Calculated properties

* tetragonal K₂TaNbO₆ (P4/mmm, no. 123), +4.5% strain along [100], no Poisson relaxation: PET-OMat-S (machine-learned potential) (remark: without LO-TO splitting) maximum zone-center phonon frequency (no LO-TO splitting) 772 cm⁻¹
* rhombohedral Li₂TaNbO₆ (R3̄, no. 148): LDA volume per atom 10 Å³/atom
* Sn3SiO8 (Cmmm), +2% uniaxial strain along [001]: HSE06@PBE theoretical minimum direct band gap 2.585 eV
* trigonal CdMg₃S₂Se₂ (P3m1, no. 156), P = 8 GPa: RPBE VRH shear modulus G 10.71 GPa, E_VRH 30.69 GPa, stiffness matrix element C11 91.87 GPa, stiffness matrix element C12 72.91 GPa, stiffness matrix element C13 64.92 GPa
* monoclinic Mg₃Zn₅SSe₇ (Pm, no. 6), biaxial ε_∥ = +3%, (010) plane: PBE volume per atom 25 Å³/atom
* hexagonal SnC (tin carbide) (P6₃mc, no. 186): HSE06@PBE theoretical E_gap 1.7 eV
* tetragonal perovskite barium titanium oxide, biaxial ε_∥ = -2.4%, (110) plane: PET-OMAD-S (machine-learned potential) E_strain 13.15 meV atom⁻¹, average in-plane stress (tensile positive) -7.199 GPa
* monoclinic Al₄P₂AsSb (Cm, no. 8): PET-MAD-S 1.6 (machine-learned potential) volume per atom 23 Å³/atom
* high quartz (silicon dioxide), uniaxial strain ∥ [0001]: -0.75%: PBE average strain perpendicular to the loading direction 0.307 %
* trigonal SnGe₅ (P3m1, no. 156): TPSS volume per atom 26 Å³/atom
* beta-Si3N4 (P63/m), started as P63/m: vdW-DF formation energy per atom -1.2 eV/atom [experiment: formation enthalpy = -828 kJ/mol (powder, 298.15 K, fluorine combustion calorimetry)]
* orthorhombic HFeO₂ (Pmn2₁, no. 31): TPSS electronic density of states near the Fermi level (within about 0.2 eV) 0.244 states/eV per atom, spin polarization near E_F -99.88 %, maximum local spin moment 0.917 Bohr magnetons [experiment: HFeO2 (α (goethite), Pnma): ordered moment = 4 μB (for Fe)]